B1 YN (with r2SCAN cell and atomic positions) was studied in r2SCANh, where its calculated least direct gap equals 1.57 eV. When YN (Fm-3m) is measured, the smallest direct gap is 1.45 eV (powder, optical absorption edge).
Within revPBE+D3, rhombohedral VCl3 in R-3 is found to have an energy of formation of -1.3 eV/atom. Measurements on VCl3 (R-3) find a formation enthalpy of -573 kJ/mol (298 K).
otavite (CdCO3) was studied in DFT-r2SCAN, where its bulk modulus equals 104 GPa. Experimentally, CdCO3 (R-3c) has a bulk modulus of 97 GPa.
Within PBE+U, cubanite (CuFe2S3) in Pnma is found to have an elastic constant C33 of 89.3 GPa, an elastic constant C44 of 14.9 GPa and an elastic constant C66 of 11.0 GPa.
Within revPBE+D3, cubic RuSe2 in Pa-3 is found to have an energy of formation of -0.5 eV/atom. Experimentally, it has a formation enthalpy of -175.3 kJ/mol (298 K).
filled skutterudite PrRu4P12 was studied in r2SCAN+rVV10, where its lattice constant a equals 8.062 Å. When it is measured, a = 8.042 Å (filled skutterudite).
cubic Co2TiGa in Fm-3m was studied in vdW-DF-cx, where its volume equals 12 Å³/atom. As measured, Co2TiGa (Fm-3m) has a volume of 12.47 Å³/atom (diffraction).
Within HSE06+D3, cubic FeAl in Pm-3m is found to have a volume of 13 Å³/atom. Experiment gives FeAl (Pm-3m) a volume of 12.32 Å³/atom (diffraction).
Within LAK, AuTeI in P21/c (on the r2SCAN+rVV10 structure) is found to have a calculated band gap of 1.1 eV. As measured, it has an optical gap of 0.9 eV (approximate value, spectral reflectance).
wurtzite CdSe in P63mc was studied in r2SCANh, where its volume equals 29 Å³/atom. As measured, it has a volume of 28.05 Å³/atom (diffraction).
fluorite EuF2 was studied in PBE0, where its spin moment of Eu equals 6.82 μB.
fluorite UO2 (based on the r²SCAN + U crystal structure) was studied in mTASK, where its calculated band gap equals 0.5 eV. Measurements on it find a band gap of 2.1 eV (fluorite (cubic), single crystal, spectroscopic ellipsometry).